First-principles data

| Crystal | Symmetry | System | Functional | Remark | Result | observed |
|---|---|---|---|---|---|---|
| In3AuSb4 | I-42m | on the lattice of In3GaSb4 | DFT-HSE06 | - | theoretical band gap 0.00 eV | - |
| Au7Si | Fm-3m | - | MACE-MPA-0 (machine-learned potential) | - | shear modulus (Hill average) 7.50 GPa; Young's modulus (Hill average) 22.06 GPa; elastic constant C11 134.2 GPa; elastic constant C12 123.0 GPa; elastic constant C44 9.17 GPa; Poisson's ratio (Hill average) 0.471 | - |
| Ga4NP2Sb | Pmm2, No. 25 | - | HISS+SOC | - | volume 19.2 Å³/atom | - |
| A15 Zr3Sn | - | - | MS-B86bl | - | volume 22.2 Å³/atom | volume = 22.31 Å³/atom (diffraction) |
| Sr2SiF8 | C2/m, No. 12 | +2% strain applied along the [001] axis | r2SCAN+D4 | - | volume 14.2 Å³/atom | - |
| Zr2SnS2Se4 | P3m1 | - | HSE06+D3(BJ) | - | theoretical band gap 0.79 eV | - |
| Zr4AgSnC2 | P-6m2, No. 187 | - | DFT (LDA) | - | theoretical band gap 0.00 eV | - |
| VW3 | P4/mmm, No. 123 | - | DFT-HSE06 | - | density of states within about 0.2 eV of the Fermi level 0.293 states/eV per atom; mean Fermi velocity 8.009 10⁵ m/s; shear modulus (Hill average) 129.2 GPa; Young's modulus (Hill average) 339.1 GPa; elastic constant C11 466.4 GPa; elastic constant C12 247.9 GPa | - |
| CsYIn2Br6 | R3, No. 146 | - | evGW0@r2SCAN | - | theoretical band gap 5.29 eV | - |
| VMoSi3Ge | Cm | - | DFT-HSE06 | - | lowest optical phonon at the zone centre (negative if imaginary) 189.8 cm⁻¹ | - |
| Ca4TeSeF4 | Cmmm, No. 65 | - | DFT-r2SCAN | - | theoretical smallest direct gap 2.949 eV | - |
| NbV2SiC4 | P3m1, No. 156 | - | mBEEF | - | volume 11.7 Å³/atom | - |
| 2H beta-GaSe | - | (10-10) biaxial strain, ε_∥ = +2%, ε_⊥ = 0 | r2SCAN+D3(BJ) | - | lowest optical phonon at the zone centre (negative if imaginary) 13.44 cm⁻¹ | - |
| Nb2AuC | R-3m, No. 166 | (10-10) biaxial strain, ε_∥ = +1.5%, ε_⊥ = 0 | DFT-HSE06 | without LO-TO splitting | highest zone-center phonon frequency 658 cm-1 | - |
| Cs5AgI4 | I4/mmm | - | DFT-PBEsol | doubtful: differences from other cells or methods may come from unequal k-meshes, smearings or other settings | mean electronic relative permittivity 3.225 | - |
| MgCdZn2S4 | Amm2, No. 38 | - | DFT-PBEsol | - | hole mass (harmonic mean over directions) 0.507 m_e; shear modulus (Hill average) 15.11 GPa; Young's modulus (Hill average) 41.93 GPa; Poisson's ratio (Hill average) 0.387; longitudinal speed of sound in a polycrystal 4.738 km/s | - |
| Zr3ScAu4 | I4mm | - | HISS+SOC | - | density of states within about 0.2 eV of the Fermi level 0.475 states/eV per atom | - |
| Hf2GaN | P6_3/mmc, No. 194 | - | DFT-PBEsol | - | lowest optical phonon at the zone centre (negative if imaginary) 57.79 cm⁻¹ | - |
| Zr2As | P4/nmm, No. 129 | - | DFT-HSE06 | - | volume 19.6 Å³/atom | - |
| ZrGeO4 | I4_1/a, No. 88 | (100) in-plane biaxial strain of -0.8% | rigid-ion Morse (force field) | - | energy relative to the unstrained cell 1.950 meV/atom; mean in-plane stress, positive in tension -3.771 GPa | - |
| In3GaAl2Sb6 | Pmm2, No. 25 | - | DFT-r2SCAN | - | formation energy -0.24 eV/atom | - |
| Rb2MnF4 | I4/mmm, No. 139 | - | AM05 | not the ground state | largest spin moment on one atom 4.594 μB | - |
| Ba2NF | R-3m, No. 166 | (0001) in-plane biaxial strain of +2.4% | BLYP | - | energy relative to the unstrained cell 8.866 meV/atom; mean in-plane stress, positive in tension 2.353 GPa | - |
| WNb2C3 | Cm, No. 8 | - | DFT-HSE06 | - | theoretical band gap 0.00 eV | - |
| Ni3Al2Si | P4/mmm, No. 123 | - | SevenNet-0 (machine-learned potential) | - | volume 11.9 Å³/atom | - |
| K2ScCl5 | P4/mmm, No. 123 | - | SCAN+rVV10 | - | volume 29.9 Å³/atom | - |
| Zn4S3Se | I4/mmm, No. 139 | - | LAK | - | volume 17.6 Å³/atom | - |
| BaAgGa3 | I4mm, No. 107 | (001) biaxial strain, ε_∥ = +2.4%, ε_⊥ = 0 | r2SCAN+D3(BJ) | - | density of states within about 0.2 eV of the Fermi level 0.406 states/eV per atom; energy relative to the unstrained cell 9.046 meV/atom; mean in-plane stress, positive in tension 2.639 GPa | - |
| FrBe2BO3F2 | R32 | - | PET-MAD-S 1.6 (machine-learned potential) | - | volume 14.2 Å³/atom | - |
| K2PtS2 | Immm, No. 71 | (010) biaxial strain, ε_∥ = +3%, ε_⊥ = 0 | DFT-HSE06 | - | theoretical band gap 2.29 eV | - |
| Sc3Se2S | Immm, No. 71 | uniaxial ε_[001] = +2%, ε_⊥ = 0 | MS0 | - | theoretical band gap 0.00 eV | - |
| Li2BrClF8 | P-4 | - | DFT-r2SCAN | - | density 2.640 g/cm³; mean distance to the nearest neighbour 1.848 Å; lattice constant a 6.324 Å; lattice constant c 4.422 Å; mean distance from Br to its 4 nearest neighbours 1.908 Å; mean distance from Cl to its 4 nearest neighbours 1.815 Å | - |